We ran rVV10 on a 2D slab of monoclinic MnPt2Se6 (C2/m, #12) (1 layer thick) and found that its ΔH_f is -0.25 eV/atom.
When the (010) surface plane of orthorhombic dicopper tin trisulfide (Cu2SnS3) (Fdd2, #43) (5.7 Å thick film) is calculated with r2SCAN meta-GGA, the calculated bandgap is 0.16 eV.
When a neutral Rb vacancy (12-fold site) in Rb3Mn2Br7 (I4/mmm) (24-atom cell) is calculated with DD-r2SCANH (remark: not the ground state), the calculated maximum bandgap in the neighbourhood of the Fermi energy is 3.501 eV, the calculated HOMO-LUMO energy gap ΔE_HL is 0.000 eV, the total spin moment per cell is 19 Bohr magnetons and the maximum site-projected spin moment is 4.556 Bohr magnetons.
When the point defect Te_Cu in tetragonal CuPN2 (I-42d, #122) (substitution level 1/8) is calculated with DFT (PBEsol) (remark: doubtful), the substitution energy is 5.91 eV.
We ran r2SCAN+SOC on the point defect Li_Cu in triclinic Ca4Cu (P-1, #2) (substitution level 1/6) and found that its density of states N(E) averaged over approximately E_F ± 0.4 eV is 0.919 states/eV per atom.
When orthorhombic Ti4Al3 (Cmmm, #65) is calculated with r2SCAN meta-GGA, the density of states N(E) averaged over approximately E_F ± 0.4 eV is 0.623 states/eV per atom.
When monoclinic RaCoN3(010) (C2/m, #12) (4.5 Å thick film) is calculated with r2SCAN meta-GGA, the ionization potential (IP) is 2.42 eV.
When cubic ytterbium trialuminide (YbAl3) (Pm-3m, #221) is calculated with r2SCAN+D3(BJ)+SOC (remark: doubtful: it includes the strain energy of another functional's geometry), the ΔH_f is -0.42 eV/atom. Measurements on it find a formation enthalpy of -130 kJ/mol (powder, direct calorimetry).
When orthorhombic Rb5ClI4 (Immm, #71) is calculated with r2SCAN meta-GGA, the a-axis length is 5.094 Å, the b-axis lattice constant is 7.288 Å, the unit-cell edge length c is 25.71 Å, the ρ is 3.376 g/cm3, the mean nearest-neighbour (NN) spacing is 3.565 Å and the shortest nearest-neighbor distance is 3.398 Å.
When the point defect Si_P in tetragonal CuGa3P2Se2 (P-4m2, #115) (12.5% Si substitution) is calculated with r2SCAN meta-GGA, the a-axis length is 3.890 Å, the unit-cell edge length c is 11.18 Å, the ⟨d⟩ from the doped site to its 4 NNs is 2.356 Å and the lattice volume change on a per-atom basis is 0.639 %.
We ran HISS on monoclinic In3GaN2As2(010) (Cm, #8) (7.7 Å thick film) and found that its calculated direct band gap is 1.688 eV.
We ran MS1 on the point defect Ir_Ga in InGaO3 II (substitution level 1/6) (remark: doubtful: it includes the strain energy of another functional's geometry) and found that its substitution energy is 6.23 eV.
We ran rMS-RPBEl on a 2D slab of monoclinic Nb2RhS6 (C2/m, #12) (1 layer thick) (remark: doubtful: it includes the strain energy of another functional's geometry) and found that its ΔH_f is -0.76 eV/atom.
When a neutral Sr vacancy (site 1 of 2) in Sr3TiFe2O9 (P-3m1) (45-atom cell, from the pure elements) is calculated with r2SCAN meta-GGA, the E_f is 8.93 eV.
We ran r2SCAN meta-GGA on tetragonal Sc3Zn2Ga(110) (P4/mmm, #123) (4.7 Å thick film) and found that its surface energy σ is 1.41 J m⁻².
We ran DFT (PBEsol) on CrB-type yttrium monosilicide(001) (11.4 Å thick film) and found that its surface energy σ is 1.37 J m⁻².
We ran r2SCAN meta-GGA on the neutral point defect Sn_Nb (14-fold site) in trigonal Nb6FeSn2 (P31m, #157) (supercell of 27 atoms) and found that its maximum atomic displacement in the host lattice is 0.182 Å.
When a neutral Ru-on-V antisite in VRuCoPt (Pmmm) (32-atom cell, from the pure elements) is calculated with HSE06 hybrid DFT (remark: doubtful: it includes the strain energy of another functional's geometry), the E_f is 2.64 eV.
When the point defect Cu_Mn in a sheet of Ca2MnI6 (substitution level 1/4) is calculated with r2SCAN meta-GGA, the calculated maximum bandgap in the neighbourhood of the Fermi energy is 2.730 eV.
When BaAlAsPO8 (P3m1) is calculated with optB88-vdW, the density of states N(E) averaged over approximately E_F ± 0.4 eV is 0.538 states/eV per atom.
When the (11-20) surface plane of hexagonal scandium antimonide (ScSb) (P6_3/mmc, #194) (6.1 Å thick film) is calculated with r2SCAN meta-GGA, the CBM depth below vacuum is 4.27 eV.
When the neutral point defect Ge_P in orthorhombic BeGePAs (I2_12_12_1, #24) (64-atom cell, chemical potentials of the pure elements) is calculated with HSE06 hybrid DFT (remark: doubtful: it includes the strain energy of another functional's geometry), the E_f is 1.92 eV.
When a 2D slab of monoclinic HfTaNb2S8 (C2/m, #12) (2L) is calculated with r2SCAN meta-GGA, the density of states N(E) averaged over approximately E_F ± 0.2 eV is 0.358 states/eV per atom.
We ran r2SCAN meta-GGA on La4Ir8Si7Ge (I-42m) and found that its volume is 17.8 Å³/atom.
We ran DFT (PBEsol) on W3P2N (P-62c) and found that its ΔH_f is -0.17 eV/atom.
When monoclinic MgPb4S4Se (C2/m, #12) is calculated with r2SCAN meta-GGA, the a-axis length is 13.80 Å, the b-axis lattice constant is 4.141 Å and the unit-cell edge length c is 10.33 Å.
We ran vdW-DF-cx on the (010) surface of Li2ZrO3 (Cmmm) (19.0 Å film) and found that its calculated bandgap is 3.53 eV. When bulk Li2ZrO3 (C2/c) is measured, the smallest direct gap is 5.5 eV (powder, UV-vis diffuse reflectance).
When tetragonal YTiIr2Al(100) (I-4m2, #119) (6.0 Å thick film) is calculated with HSE06 hybrid DFT, the density of states N(E) averaged over approximately E_F ± 0.2 eV is 0.288 states/eV per atom.
We ran HSE06 hybrid DFT on hexagonal cesium vanadium trichloride(10-10) (P6_3/mmc, #194) (12.4 Å thick film) (remark: not the ground state) and found that its ionization potential (IP) is 4.13 eV.
When the point defect P_As (site 5 of 7) in monoclinic InGa6As7 (Cm, #8) (substitution level 1/21) is calculated with M06-2X, the calculated maximum bandgap in the neighbourhood of the Fermi energy is 3.936 eV and the calculated HOMO-LUMO energy gap ΔE_HL is 3.936 eV.
We ran HSE06 hybrid DFT on the point defect Si_C (next to 1 Hf, 2 Nb and 3 Ta) in monoclinic HfTa2Nb2C5 (C2/m, #12) (substitution level 1/15) and found that its density of states N(E) averaged over approximately E_F ± 0.4 eV is 0.261 states/eV per atom.
We ran r2SCAN+D3(BJ) on monoclinic Ga2Al3As5(010) (Cm, #8) (4.0 Å thick film) and found that its calculated bandgap is 2.09 eV.